DFT results

Calculations on Ga3AlO6 (space group Cm) with PBE+D3 yield a calculated lowest direct bandgap of 2.581 eV. As measured, Al0.5Ga1.5O3 (alloy, monoclinic beta, C2/m) has a band gap of 5.15 eV (film, XPS energy loss onset).
Calculations on B-tantalum pentoxide with mBJ yield a calculated E_gap of 4.26 eV. When Ta2O5 (phase not stated) is measured, the band gap is 3.9 eV.
Calculations on Mg2ZnPAs (space group #156) with DFT (LDA) yield a G_H of 37.25 GPa, an isotropic Young's modulus in the Voigt–Reuss–Hill (VRH) scheme of 94.86 GPa, an elastic tensor component C11 of 128.5 GPa, an elastic tensor component C12 of 54.03 GPa and an elastic tensor component C13 of 36.97 GPa.
Calculations on high quartz (silica) with AM05 (remark: doubtful) yield a direction-averaged hole mass m_h (harmonic mean) of 2.956 m_e.
With DFT (r2SCAN), we obtain for KNbSe3 (space group #160) (at 3 GPa) a lattice constant a of 7.107 Å, a c-axis length of 8.915 Å, a mass density of 4.712 g/cm³, an avg. NN distance r_NN of 2.610 Å, a shortest Nb–neighbor distance in the first coordination shell of 2.374 Å and a longest Nb–neighbour distance in the first coordination sphere of 2.374 Å.
Calculations on ordered Ga0.5Al0.5P (space group #156) (-3% [11-20] uniaxial strain) with DFT-PBEsol yield a lattice constant a of 3.847 Å, a c-axis length of 6.362 Å, a mass density of 3.298 g/cm³, an avg. NN distance r_NN of 2.339 Å, a shortest Ga–neighbor distance in the first coordination shell of 2.339 Å and a longest Ga–neighbour distance in the first coordination sphere of 2.360 Å.
With DFT-PBE, we obtain for W2SeTe3 (space group P-6m2) (P3m1 order with 0% unlike pairs) (remark: doubtful: it includes the strain energy of another functional's geometry) an energy per atom referenced to the P3m1-ordered phase with 7% unlike pairs of 1.967 meV/atom.
Calculations on WMo3N4 (space group C2/m) (-1.5% uniaxial strain along [010]) with DFT (r2SCAN) yield a longest N–neighbour distance in the first coordination sphere of 2.221 Å and an average Poisson strain of 0.348 %.
Calculations on ordered Ga0.5Al0.5N (space group #31) with GLLB-SC yield a CBM effective mass of 0.26 m_e.
Calculations on Ca6PBiCl6 (space group #123) with DFT-PBE (remark: without LO-TO splitting) yield a highest phonon wavenumber at q = 0 (without LO–TO splitting) of 313 cm^-1.
With PBE+D3(BJ), we obtain for WVS2Se2 (space group #164) a formation energy from the elements of -0.79 eV per atom.
Calculations on Mg4SeTe3 (space group P-4m2) (+1.5% biaxial strain in the (100) plane, other dimensions held) with MACE-MPA-0 (machine-learned potential) (remark: without LO-TO splitting) yield a highest phonon wavenumber at q = 0 (without LO–TO splitting) of 268 cm^-1.
With MACE-MPA-0 (machine-learned potential), we obtain for Sn4S2SeTe (space group C2/m) a formation energy from the elements of -0.37 eV per atom.
Calculations on ordered GeS0.2Te0.8 (space group #8) (-1.2% isotropic strain within the (001) plane) with DFT-PBEsol yield an atomic volume of 24.3 A^3/atom.
Calculations on rutile vanadium dioxide (-2% [100] uniaxial strain) with DFT-PBEsol yield a magnetic moment per atom of 0.33 μ_B/atom.
Calculations on TiIrCo2Si4 (space group Pm) with DFT (LDA) yield a calculated E_gap of 0.00 eV.
With DFT-PBEsol, we obtain for SnSi5Ge6 (space group P3m1) (remark: doubtful: it includes the strain energy of another functional's geometry) a formation energy from the elements of 0.06 eV per atom.
With BLYP, we obtain for ZrSi2O6 (space group #21) (at 4 GPa) an atomic volume of 17.1 A^3/atom.
Calculations on InGa3O6 (space group Cm) (at 4.5 GPa) with DFT-PBEsol yield a lattice constant a of 11.18 Å, a unit-cell edge length b of 3.069 Å, a c-axis length of 6.442 Å, a mass density of 6.545 g/cm³, an avg. NN distance r_NN of 1.913 Å and a shortest Ga–neighbor distance in the first coordination shell of 1.802 Å.
With MACE-MPA-0 (machine-learned potential), we obtain for Zn3N2O8 (space group #14) a formation energy from the elements of -0.68 eV per atom.
With DFT (LDA), we obtain for ordered Sc0.75Ga0.25N (space group #65) a calculated lowest direct bandgap of 0.327 eV.
Calculations on CsCl-type MgRh (space group Pm-3m) with DFT-PBEsol yield an atomic volume of 14.7 A^3/atom. Experiment gives it a volume of 14.88 Å³/atom (diffraction).
With WC, we obtain for hcp tin (at 1.5 GPa) a calculated E_gap of 0.00 eV. Experimentally, Sn (α) at ambient pressure has a band gap of 0.0 eV (0 K, direct).
With DFT-PBEsol, we obtain for ZrTi2VSi4 (space group #47) (at 5 GPa) an average DOS within approximately ±0.2 eV of the Fermi level of 0.564 states/eV per atom.